CsCu2Cl3 [Cmcm], (001) in-plane biaxial strain of -0.8%
functional: r2SCAN meta-GGA
volume: 26.0 Å³ per atom
lab value: unstrained CsCu2Cl3 (Cmcm): volume 26.32 Å³/atom (diffraction)

AuCu3-type YSn3 [Pm-3m]
functional: r2SCAN meta-GGA
lowest zone-center optical phonon frequency (negative if imaginary): 62.73 cm-1

Ta3NbSe8, nanosheet
functional: HSE06 hybrid DFT
remark: doubtful: this k-mesh is coarse for a metal
work function φ: 4.97 eV

tetragonal double perovskite Sr2CdWO6, at 10 GPa
functional: DFT (PBE)
computed band gap: 3.06 eV

PbSi5C6 [P3m1]
functional: RPBE
remark: doubtful: the gap is so narrow that the bands may be crossed or inverted
computed Eg^dir: 1.251 eV

HfSiGe2 [P-4m2]
functional: DFT-LDA
remark: doubtful: it includes the strain energy of another functional's geometry
E_form: 0.41 eV atom⁻¹

HfTi3O8 [C2/m]
functional: CHGNet 0.3.0 (machine-learned potential)
volume: 11.2 Å³ per atom

PbBr2 (lead bromide) [P-3m1]
functional: HSE06@PBE
computed Eg^dir: 3.230 eV
lab value: PbBr2 (Pnma): optical gap 3.93 eV (8 K, two-photon excitation spectroscopy)

HfNbFe4 [F-43m]
functional: DFT (PBE)
mass density: 10.04 g/cm3
nearest-neighbor distance averaged over all atoms: 2.574 Å
unit cell dimension a: 6.891 Å
mean Hf-site bond distance (CN = 16): 2.889 Å

MnNi3 [P4/mmm], uniaxial [001] strain of +1.6%
functional: DFT (PBE)
remark: doubtful
DOS near EF (about ±0.4 eV): 1.384 states/eV per atom

rhombohedral barium titanate
functional: DFT (PBEsol)
average electron effective mass: 1.13 m₀
lab value: BaTiO3 (P4mm): electron mass 6.5 m_e (n-type)

AgSbS2 (silver antimony sulfide) [R3m]
functional: DFT (PBEsol)
E_form: -0.15 eV atom⁻¹
lab value: AgSbS2 (phase not stated): formation enthalpy -103 kJ/mol (298 K, EMF)